Calculated properties

With PBE0@PBE, we obtain for monoclinic GaAlO3 (space group No. 8) a calculated largest energy gap near the Fermi level of 5.712 eV and a calculated occupied-unoccupied gap of 5.712 eV. Measurements on GaAlO3 (alloy, R-3c) find a band gap of 6.45 eV (film, XPS energy-loss onset).
With HSE06@PBE, we obtain for P substituting for O (next to 2 Al, 1 Ga and 1 In) in InGaAl2O6 (space group Cm) (1 in 18) a calculated largest energy gap near the Fermi level of 1.421 eV, a calculated occupied-unoccupied gap of 1.118 eV, a total magnetic moment per cell of 1 μ_B and a largest local magnetic moment (spin contribution) of 0.240 μ_B.